DFT results

monoclinic Ta₂LuYO₈ (P2, No. 3) was studied in B3LYP, where its computed largest gap near EF equals 5.995 eV and its computed HOMO-LUMO energy gap ΔEHL equals 5.995 eV.

Within DFT-HSE06, monoclinic V₂ZnO₆ (C2, No. 5) is found to have a computed largest gap near EF of 4.034 eV and a computed HOMO-LUMO energy gap ΔEHL of 4.034 eV. In experiments on V2ZnO6 (C2/m), the band gap is 2.09 eV (powder, diffuse reflectance).

Within PBE0, Ga substituting for Mg in wurtzite MgTe (P63mc) (5.56% Ga) is found to have a computed largest gap near EF of 1.793 eV, a computed HOMO-LUMO energy gap ΔEHL of 1.114 eV, a total spin moment per cell of 1 μ_B and a highest spin moment of any atom of 0.235 μ_B. In experiments on undoped MgTe (β, wurtzite, P63mc), the band gap is 3.49 eV (direct).

P substituting for C (site 2 of 3) in SnSi5C6 (P31m) (1 in 18) was studied in rSCAN, where its computed largest gap near EF equals 2.525 eV and its computed HOMO-LUMO energy gap ΔEHL equals 0.000 eV.